Calculated properties

r2SCAN run on Nb2 Ta5 in I4/mmm, #139, (107) surface plane finished: WF = 4.8 eV
r2SCAN run on RhPt3 in I4/mmm, (110) surface finished: WF = 5.2 eV
r2SCAN run on bcc Fe in Im-3m, (110) surface finished: WF = 4.9 eV; vs experiment: work function 5.12 eV ((110) face)
r2SCAN+U run on scheelite-type europium(II) molybdate, (213) surface plane finished: WF = 4.5 eV
RPBE run on Al3 Ru4 Ti1 in I4/mmm, #139, (112) surface plane finished: WF = 4.2 eV
r2SCAN run on CoPt2 in I41/amd, (114) surface finished: WF = 5.1 eV
r2SCAN run on C1 N1 Pt2 V4 in P-3m1, #164, (10-10) surface plane finished: WF = 4.5 eV
r2SCAN run on Ag7 Al3 in C2/m, #12, (11-1) surface plane finished: WF = 4.4 eV